First-principles data

## AgGa5S8 (space group P-42m)
r2SCAN results
volume: 21.8 Å³ per atom

## Ba2SrSc2O6 (space group I4/mmm, no. 139)
r2SCAN results
volume: 16.0 Å³ per atom

## MnNiP (space group P-62m)
r2SCAN results
volume: 11.8 Å³ per atom

## MgAu2F8 (space group P2_1/c, no. 14)
r2SCAN results
volume: 13.9 Å³ per atom
measured: volume 14.02 Å³/atom (diffraction)